Calculated properties

[r²SCAN] Mn5Al2Ge in I4/mmm: energy of formation = -0.23 eV per atom
[r²SCAN] orthorhombic CrMoB2 in Amm2, no spin: energy of formation = -0.43 eV per atom
[r²SCAN] monoclinic Ir8Ca4P7 in P2_1/m: energy of formation = -1.00 eV per atom
[r²SCAN] triclinic WHf16Zn15O48 in P1: energy of formation = -2.82 eV per atom
[r²SCAN+rVV10] cubic CdMg3O4 in P-43m: energy of formation = -2.43 eV per atom
[r²SCAN+rVV10] Zn2InPN4 in Pmn21: energy of formation = -0.51 eV per atom
[r²SCAN] hexagonal Al31V64GeC32 in P-6m2: energy of formation = -0.59 eV per atom
[HSE] tetragonal aluminum niobate in I4_1md: energy of formation = -2.87 eV per atom
[r²SCAN+rVV10] TiCu6Zn in Pmm2: energy of formation = -0.05 eV per atom
[r²SCAN] ThSiS in I4/mmm, no spin: energy of formation = -1.50 eV per atom
[r²SCAN] Ba3Nb2O8 in R-3: energy of formation = -3.16 eV per atom
[r²SCAN] B2 CoHf: energy of formation = -0.43 eV per atom [experiment: formation enthalpy = -0.4923 eV/atom (experimental value quoted from Guo and Kleppa)]
[r²SCAN] rhombohedral Au7CaBa12 in R-3: energy of formation = -0.57 eV per atom
[r²SCAN+rVV10] monoclinic MgAg2SiS4 in Pc: energy of formation = -0.78 eV per atom
[r²SCAN] monoclinic Zr5HfN6 in C2/m: energy of formation = -1.93 eV per atom
[r²SCAN+rVV10] rorisite (CaClF) in P4/nmm: energy of formation = -3.60 eV per atom
[r²SCAN] langasite-type NbAl3Ca3Si2O14: energy of formation = -3.27 eV per atom
[r²SCAN+rVV10] monoclinic La2OC2N4 in C2/c: energy of formation = -1.52 eV per atom
[r²SCAN] rhombohedral MgBi2Te4 in R-3m: energy of formation = -0.47 eV per atom
[r²SCAN+rVV10] NiAs-type AlAs in P63/mmc: energy of formation = -0.32 eV per atom [experiment: AlAs (F-43m): formation enthalpy = -27.8 kcal/mol (298 K)]
[r²SCAN] hexagonal Cu3V2Sb4 in P6_3/mmc, no spin: energy of formation = -0.08 eV per atom
[HSE] Ba3Ga2N4 in Pnna: energy of formation = -0.56 eV per atom
[r²SCAN] Ag3BeTe4 in I-42m: energy of formation = -0.06 eV per atom
[r²SCAN] Co16CuSi15 in Fm-3m: energy of formation = -0.35 eV per atom